Computed values

Crystal, Symmetry, System, Method, V/N [Å^3/atom], experiment
CsCl-type ScCu, -, -, DFT (PBEsol), 16.5, volume = 17.26 Å³/atom (diffraction)
trigonal ordered Ga0.25Al0.75N, P3m1, -, PET-OMat-S (machine-learned potential), 10.9, -
hcp elemental cadmium, -, ε_biax = -0.75% in the (10-10) plane, DFT (r2SCAN), 21.5, unstrained Cd (P63/mmc): volume = 21.59 Å³/atom (diffraction)
anti-rutile dititanium nitride, -, -, DFT (PBEsol), 12.0, volume = 12.37 Å³/atom (diffraction)